Measurements on BaB2ZrO6 (R3c) find a volume of 13.07 Å³/atom (diffraction). According to PET-MAD-S 1.6 (machine-learned potential), BaB2ZrO6 in R-3 has an average volume per atom of 13.1 Å^3/atom. According to r2SCAN meta-GGA, NaLiGa2Te4 in I-4 has an average volume per atom of 32.4 Å^3/atom. At the DFT (PBEsol) level, MgZn2SSe2 in Immm shows an average volume per atom of 18.0 Å^3/atom. At the r2SCAN meta-GGA level, antiperovskite Sr3NSb shows an average volume per atom of 28.0 Å^3/atom. At the DFT (PBEsol) level, Sn4CuPd2 in R-3m (+0.8% biaxial strain in the (10-10) plane) shows an average volume per atom of 20.6 Å^3/atom. According to DFT (PBEsol), InSbTe4 in C2/m has an average volume per atom of 30.0 Å^3/atom. According to r2SCAN meta-GGA, Hf3TiZr4N2 in Fmmm has an average volume per atom of 18.0 Å^3/atom. According to DFT (PBEsol), SrCaAgBi in F-43m has an average volume per atom of 28.9 Å^3/atom.